First-principles data

Q: What does PBEsol give for ordered AlAs0.125P0.125Sb0.75 (space group Amm2)?
A: The volume is 27.2 Å^3/atom.

Q: What does PET-OMat-S (machine-learned potential) give for Ga1 Ge2 Te5 Y1 (space group R3m) (remark: doubtful: it includes the strain energy of another functional's geometry)?
A: The ΔHf is -0.47 eV per atom.

Q: What does r2SCAN give for a sheet of In6Se5S?
A: The CBM depth below vacuum is 4.27 eV.

Q: What does PBE give for Nb7 Zr1 (space group P2/m) (-1.5% biaxial strain in the (100) plane)?
A: The D(E) averaged from about 0.2 eV below to about 0.2 eV above EF is 1.493 states/eV per atom.

Task: estimate the PBE result for Ge2 Li3 (space group P4/mbm).
Answer: ΔHf -0.26 eV per atom

Q: What does RPBE give for wurtzite BP (+1% biaxial strain in the (0001) plane)?
A: The theoretical Eg is 1.18 eV.
Measurements on unstrained BP (F-43m) find a band gap of 2.0 eV (298 K).

Q: What does PBE give for As4 Na4 Nb1 Sb1 (space group I222) (remark: doubtful)?
A: The me* is 1.11 mₑ.

Task: estimate the r2SCAN result for Al1 B1 Na2 O6 Zr1 (space group R3m) (remark: doubtful: it includes the strain energy of another functional's geometry).
Answer: ΔHf -2.75 eV per atom

Task: estimate the rev-vdW-DF2 result for Pb1 S2 Zn1 (space group R-3m) (-4.5% biaxial strain in the (0001) plane).
Answer: theoretical Eg 0.87 eV

Task: estimate the PET-OMat-S (machine-learned potential) result for Zn4SnSe5 (space group I4/mmm).
Answer: ΔHf -0.37 eV per atom

Q: What does SevenNet-l3i5 (machine-learned potential) give for Ca2SiCO6 (space group R32)?
A: The elastic stiffness coefficient c44 is 28.34 GPa.

Task: estimate the PBEsol result for rocksalt SnS (space group Fm-3m).
Answer: D_calc 5.300 g cm⁻³, mean nearest-neighbor separation 2.869 Å, lattice parameter along the a axis 5.738 Å and ⟨dNN⟩ (Sn site, 6-fold coordination) 2.869 Å
In the lab, it shows a = 5.8 Å (diffraction). In the lab, SnS (orthorhombic, Pnma) shows a density of 5.08 g/cm³.

Task: estimate the PBEsol result for ordered Sn0.5Ge0.25Si0.25O2 (space group Cmmm).
Answer: lattice parameter along the a axis 6.362 Å, cell parameter along the b axis 6.491 Å, c 6.021 Å, D_calc 6.226 g cm⁻³ and mean nearest-neighbor separation 1.865 Å

Task: estimate the PBE result for B2 N1 P1 (space group R3m) (+1.5% biaxial strain in the (0001) plane).
Answer: strain perpendicular to the (0001) plane -0.345 %

Q: What does SevenNet-0 (machine-learned potential) give for Co3 Ru1 (space group Cmc21) (remark: without LO-TO splitting)?
A: The highest optical phonon frequency at Γ is 250 cm-1.

Task: estimate the PET-OMat-S (machine-learned potential) result for N6 Nb4 Ta1 Zr1 (space group P3m1).
Answer: isotropic shear modulus μ (Hill approximation) 84.31 GPa, aggregate Young's modulus Y (VRH) 228.5 GPa, elastic stiffness coefficient c11 364.8 GPa, elastic stiffness coefficient c12 193.3 GPa, elastic stiffness coefficient c13 229.8 GPa and elastic stiffness coefficient c33 327.8 GPa